DFT results

Within PBEsol, GaAsSSe3 (P1, No. 1) is found to have a calculated bandgap of 0.65 eV.
Cu4Co (C2/m, No. 12) was studied in PET-OMat-S (machine-learned potential), where its V/N equals 11.6 Å³ per atom.
Within LDA, NbAl2 (Cmmm) is found to have an average DOS within approximately ±0.2 eV of the Fermi level of 0.431 states/eV per atom.
B1 aluminum nitride (pressurized to 15 GPa) was studied in LDA, where its calculated bandgap equals 5.00 eV. As measured, AlN (adamantine, P63mc) at ambient pressure has a band gap of 6.2 eV (300 K).
ZnMgO2 (I41/amd, No. 141) (constrained to the MgNiO2 lattice) was studied in PBEsol, where its softest optical mode frequency at q = 0 (negative if unstable) equals 163.6 cm-1.
IrLiRb2Br6 (P-3m1, No. 164) ((11-20) biaxial strain, ε = +2.4%) was studied in LDA, where its V/N equals 28.0 Å³ per atom.
Ba2CaSe3 (P-3m1) was studied in N12, where its softest optical mode frequency at q = 0 (negative if unstable) equals 58.05 cm-1, its mean electronic dielectric constant ε∞ equals 5.516, its isotropically averaged refractive index n(λ → ∞) equals 2.349 and its birefringence (ne − no) equals 0.016.
Au2GeSiS4 (Fmm2, No. 42) (constrained to the Ag2GeSiS4 lattice) was studied in r2SCAN, where its calculated smallest valence-to-conduction band gap at the same k-point equals 1.352 eV.
Within PBEsol on HSE06 bands with spin–orbit coupling, AlB3N4 (P-4m2, No. 115) is found to have a mean mobility of electrons over crystal directions at room temperature of 401.9 cm2/V·s, a basal-plane electron mobility at room temperature of 318.1 cm2/V·s, an electron mobility μe in the c direction at room temperature of 569.4 cm2/V·s, a mean mobility of electrons parallel to the strained plane at room temperature of 318.1 cm2/V·s, an out-of-plane electron mobility at room temperature under in-plane strain of 569.4 cm2/V·s and a hole mobility μh at room temperature (averaged over directions) of 58.94 cm2/V·s.
Within RPA@r2SCAN, hR24-tungsten triboride is found to have a formation energy per atom of -0.28 eV atom⁻¹.
GaAl4As2Bi3 (I-4m2, No. 119) was studied in PBEsol, where its bulk elastic modulus equals 51 GPa.
Within r2SCAN, Al3As2Bi (Imm2, No. 44) (remark: doubtful) is found to have an electron effective mass of 0.32 m_0.
Sn4Ni2Pd (R-3m, No. 166) (pressurized to 16 GPa) was studied in HSE12, where its V/N equals 16.9 Å³ per atom.
Within PBEsol+DMFT, AlWNb2 (Fm-3m, No. 225) is found to have a calculated bandgap of 0.00 eV.
Ag2ZnGeTe4 (I-4) (+3.6% shear strain between [100] and [001]) was studied in HSE06, where its calculated smallest valence-to-conduction band gap at the same k-point equals 0.824 eV.
Within HSE06, Sc3C2 (R-3c, No. 167) is found to have an average DOS within approximately ±0.2 eV of the Fermi level of 0.543 states/eV per atom.
CoIn4 (I4/mmm, No. 139) was studied in WC, where its average DOS within approximately ±0.2 eV of the Fermi level equals 0.650 states/eV per atom.
Within HISS, ZrSi2CGe2 (Imm2, No. 44) ((100) biaxial strain, ε∥ = +3%, ε⊥ = 0) is found to have an average DOS within approximately ±0.2 eV of the Fermi level of 0.300 states/eV per atom and a mean in-plane normal stress in the tension-positive convention of 7.631 GPa.
MgZn5Se6 (Pmm2) was studied in r2SCAN, where its V/N equals 23.3 Å³ per atom.
BiTlNa2I6 (R3, No. 146) was studied in r2SCAN+D4, where its mean electronic dielectric constant ε∞ equals 4.595 and its isotropically averaged refractive index n(λ → ∞) equals 2.144.
GaAl3AsSb3 (P3m1) (-1.2% uniaxial strain along [0001]) was studied in PBEsol+D3(BJ), where its ΔE vs. the undeformed cell equals 1.336 meV per atom and its σ (uniaxial, tension positive) equals -1.343 GPa.
YLaO2Te (I4mm, No. 107) was studied in PBEsol, where its V/N equals 20.1 Å³ per atom.
Within r2SCAN, Al2In2As3P (Pmm2, No. 25) is found to have a calculated density of 4.509 g/cc, a mean nearest-neighbour distance of 2.485 Å, an a-axis lattice constant of 4.115 Å, a b of 4.128 Å, a unit-cell edge length c of 11.69 Å and an average nearest-neighbor distance at the 4-coordinate P site of 2.487 Å.
Within SCAN+rVV10, MgSn4Se5 (R-3m) (+1% biaxial strain in the (0001) plane) is found to have an average DOS within approximately ±0.2 eV of the Fermi level of 0.014 states/eV per atom, a ΔE vs. the undeformed cell of 1.094 meV per atom and a mean in-plane normal stress in the tension-positive convention of 0.731 GPa.
NBT (NaBiTi2O6) (Imm2, No. 44) was studied in SCAN+rVV10 (remark: doubtful), where its electron effective mass equals 1.75 m_0.
GaIn5Pd2Ir4 (I4/mmm, No. 139) was studied in HSE06, where its V/N equals 16.4 Å³ per atom.
Ti2In (Cmcm) was studied in r2SCAN, where its calculated bandgap equals 0.00 eV.
Within HSE06+D3(BJ), TiF (R-3m) (-2% biaxial strain in the (0001) plane) is found to have a V/N of 12.1 Å³ per atom.
TiSiCSn (R3m) was studied in HSE06, where its calculated bandgap equals 0.00 eV.
Within mBEEF, ReRh2 (Cmcm) is found to have a V/N of 13.5 Å³ per atom.
rock-salt zinc(II) oxide (Fm-3m, No. 225) was studied in DD-RSH-CAM, where its calculated smallest valence-to-conduction band gap at the same k-point equals 4.613 eV. Measurements on ZnO (P63mc) find a band gap of 3.37 eV (300 K).
indium(III) phosphide (InP) ((110) biaxial strain, ε = -1%) was studied in GFN1-xTB (tight binding), where its V/N equals 26.4 Å³ per atom. Experimentally, unstrained InP (F-43m) has a volume of 25.03 Å³/atom (diffraction).